DFT results

CrGaS2Br2, nanosheet by r2SCAN meta-GGA (remark: doubtful) => CBM depth below vacuum 5.5 eV
PbSi4C7 in P-6, hexagonal, uniaxial strain ∥ [1-100]: -1.5% by PBE+D3(BJ) => computed E_g 0.2 eV
Cs2LiTe3 in Cmcm by DFT (PBE) (remark: doubtful) => D(E) averaged from about 0.4 eV below to about 0.4 eV above E_F 0.424 states/eV per atom
titania(B) in C2/m, monoclinic, at 6 gigapascals by GFN1-xTB (tight binding) => mean atomic volume 10 Å^3/atom [measured: TiO2 (P42/mnm) at ambient pressure: volume = 10.40 Å³/atom (diffraction)]
In2ScGa2AlN6 in Cm, monoclinic by DFT (PBEsol) => electron effective mass 0.20 m0
TaMo5N6 in C2/m, monoclinic by MACE-MPA-0 (machine-learned potential) => lowest zone-center optical phonon frequency (negative if imaginary) 100.2 cm-1
half-Heusler VRuSb in F-43m, cubic by LDA+SOC => longitudinal wave velocity of the polycrystalline aggregate 5.415 km/s, shear sound speed (polycrystalline) 2.397 km/s, elastic Debye temperature θ_D 311.0 K
PbSrTi2O6 in P4/mmm, tetragonal by DFT (PBE) (remark: doubtful) => hole effective mass m_h* harmonically averaged over directions 1.467 m0
alpha-BeI2 in Ibam, +1.6% uniaxial strain along [001], other dimensions held by PBE+D3(BJ) (remark: doubtful: a control may not isolate what it is meant to, or may not be quite as described) => mean nearest-neighbour distance 2.422 Å, minimum first-shell distance around I 2.422 Å, longest I–X distance (X = first-shell neighbor) 2.422 Å
ScInGa2S6 in P-3m1 by SevenNet-l3i5 (machine-learned potential) => second-order elastic constant C44 35.06 GPa, isotropic Poisson ratio (VRH) 0.367, longitudinal wave velocity of the polycrystalline aggregate 5.200 km/s, shear sound speed (polycrystalline) 2.380 km/s, elastic Debye temperature θ_D 287.8 K
CrZn2Te3 in Imm2, orthorhombic by DFT (PBE) => magnetic moment per atom 0.7 Bohr magnetons per atom
Hf4Ru2BN in P-3m1, trigonal by r2SCAN meta-GGA (remark: doubtful: it includes the strain energy of another functional's geometry) => ΔE_f -0.7 eV/atom
alpha′-Ag3In in Pm-3m, cubic by LAK => D(E) averaged from about 0.2 eV below to about 0.2 eV above E_F 0.273 states/eV per atom, ⟨v_F⟩ 13.32 10⁵ m/s
TiSi2O6 in C222, orthorhombic, (001) plane strained biaxially by -1.5% by DFT (PBEsol) => lowest zone-center optical phonon frequency (negative if imaginary) -74.77 cm-1, average high-frequency dielectric constant 2.771, static refractive index n(0) averaged over directions 1.665
Ge2PBr, sheet, +2.4% uniaxial strain along a shortest lattice vector by DFT (PBE) => lattice parameter a 3.871 Å, unit cell dimension b 4.576 Å, mean nearest-neighbour distance 2.506 Å, thickness between the outermost atoms 8.598 Å, minimum first-shell distance around P 2.421 Å, longest P–X distance (X = first-shell neighbor) 2.488 Å
Ba2CaIrO6 in Fm-3m, cubic by DFT (PBE) (remark: not the ground state) => mean atomic volume 15 Å^3/atom [measured: volume = 14.63 Å³/atom (298 K, diffraction)]